Computed values

* Ni3Pt5Co2 (space group C2/m): PET-OMat-S (machine-learned potential) (remark: without LO-TO splitting) highest zone-center phonon frequency 230 cm⁻¹
* CdTlKSiS4 (space group I222): HSE06 calculated smallest direct gap 3.839 eV
* B5SbAs4 (space group R3m): r2SCAN mean electron effective mass 0.29 electron masses
* AgAlS2 (space group R3m): PBEsol volume 18.0 Å³ per atom [experiment: AgAlS2 (P3m1): volume = 18.14 Å³/atom (diffraction)]